According to GGA-PBEsol, an Al dopant on a Ge site (Al(Ge)) in GeO₆Ti₂ (C2/c, #15) (substitution level 1/4) has a substitution energy of -0.8 eV.

At the r²SCAN+D3(BJ) level, a sheet of OsOCl2 (Immm) (2 layers) shows a mean distance to the nearest neighbour of 2.117 Å, a height between the outermost atoms of 8.780 Å and a mean spacing of the layers of 5.603 Å.

According to GGA-PBEsol, Mn substituting for Co (site 1 of 5) in RuCo (P3m1) (20% Mn) has a density of states within about 0.4 eV of the Fermi level of 1.107 states/eV per atom, a spin polarisation near the Fermi level of -5.63 %, a net spin moment of the cell of 4.078 μB and a largest spin moment on one atom of 1.490 μB.

At the GGA-PBEsol level, a neutral La monovacancy (V(La)) in LaRbS₂ (R3̄m, #166) (calculated in a cell of 28 atoms) shows a calculated widest gap near the Fermi level of 2.502 eV and a calculated gap between filled and empty levels of 0.000 eV. Experiment gives LaRbS2 (R-3m) an optical gap of 3.84 eV (at room temperature, from photoluminescence excitation spectra, on an Eu-doped single crystal).